{"formula": "intermetallic MoRu3", "sg": "P63/mmc", "xc": "r2SCAN", "crystallographic density Dx [g/cc]": 11.86, "mean distance to the closest neighbouring atom [angstrom]": 2.676, "unit cell dimension a [angstrom]": 5.462, "c [angstrom]": 4.326, "average nearest-neighbor distance at the 12-coordinate Mo site [angstrom]": 2.704}
{"formula": "cesium aluminum chloride Cs2AlCl5", "sg": "P4/mmm", "xc": "HSE06", "lowest optical phonon frequency at Γ (imaginary shown as negative) [cm-1]": -123.1}
{"formula": "intermetallic HfAuZn2", "sg": "F-43m", "case": "at the lattice parameters of HfPdZn2", "xc": "TM", "average DOS within approximately ±0.2 eV of the Fermi level [states/eV per atom]": 0.311, "average band velocity magnitude at EF [10⁵ m/s]": 7.318}
{"formula": "AlGa2PSb2", "sg": "I-4m2", "xc": "SevenNet-l3i5 (machine-learned potential)", "remark": "without LO-TO splitting", "highest-frequency Γ mode without LO–TO splitting [cm-1]": 324}
{"formula": "CaTiIr", "sg": "P4/nmm", "xc": "PET-OMat-S (machine-learned potential)", "G_VRH [GPa]": 21.94, "E_Hill [GPa]": 58.77, "elastic tensor component C11 [GPa]": 108.6, "elastic tensor component C12 [GPa]": 68.41, "elastic tensor component C13 [GPa]": 50.20, "elastic tensor component C33 [GPa]": 54.74}
{"formula": "intermetallic WTiRu6", "sg": "P-6m2", "xc": "PBEsol", "average DOS within approximately ±0.2 eV of the Fermi level [states/eV per atom]": 1.209, "G_VRH [GPa]": 126.2, "E_Hill [GPa]": 332.8, "elastic tensor component C11 [GPa]": 456.9, "elastic tensor component C12 [GPa]": 234.0, "elastic tensor component C13 [GPa]": 211.4}
{"formula": "magnesium cyanamide", "sg": "R-3m", "case": "biaxially strained by +2% in the (11-20) plane, cell otherwise fixed", "xc": "PBEsol", "energy relative to the unstrained structure [meV atom⁻¹]": 7.880, "direction-averaged in-plane stress σip (positive for tension) [GPa]": 5.898}
{"formula": "Sn2S3", "sg": "C2/m", "xc": "r2SCAN+rVV10+SOC", "cell volume per atom [A^3/atom]": 23.1, "lab value": "Sn2S3 (Pnma): volume = 23.28 Å³/atom (diffraction)"}
{"formula": "intermetallic YPd6Ga", "sg": "P4/mmm", "xc": "MACE-MPA-0 (machine-learned potential)", "G_VRH [GPa]": 45.75, "E_Hill [GPa]": 123.1, "elastic tensor component C11 [GPa]": 176.6, "elastic tensor component C12 [GPa]": 108.4, "elastic tensor component C13 [GPa]": 113.7, "elastic tensor component C33 [GPa]": 166.8}
{"formula": "hafnium titanium nickel silicide HfTiNiSi3", "sg": "Amm2", "xc": "HSE12s", "cell volume per atom [A^3/atom]": 14.8}
{"formula": "ordered Rb0.5K0.5Sr0.75Ca0.25Bi", "sg": "Fmm2", "xc": "DD-r2SCANH", "theoretical smallest direct gap [eV]": 1.843}
{"formula": "Sc4MgAg", "sg": "P4/mmm", "xc": "r2SCAN+SOC", "formation energy [eV/atom]": -0.08}
{"formula": "intermetallic La3In2Al", "sg": "P-3m1", "xc": "r2SCAN", "cell volume per atom [A^3/atom]": 30.0}
{"formula": "AlRbPH", "sg": "P63mc", "xc": "PBEsol", "lowest optical phonon frequency at Γ (imaginary shown as negative) [cm-1]": 62.76, "average high-frequency dielectric constant": 5.546, "long-wavelength index of refraction (isotropic average)": 2.355, "birefringence n∥ − n⊥ relative to the optic axis": -0.366}
{"formula": "IrBaSiO6", "sg": "P312", "case": "uniaxial [11-20] strain of -1%", "xc": "r2SCAN", "net spin moment [μB per atom]": 0.32}
{"formula": "ordered Cd0.2Hg0.4Zn0.4Se", "sg": "R3m", "xc": "r2SCAN+SOC", "theoretical smallest direct gap [eV]": 0.189}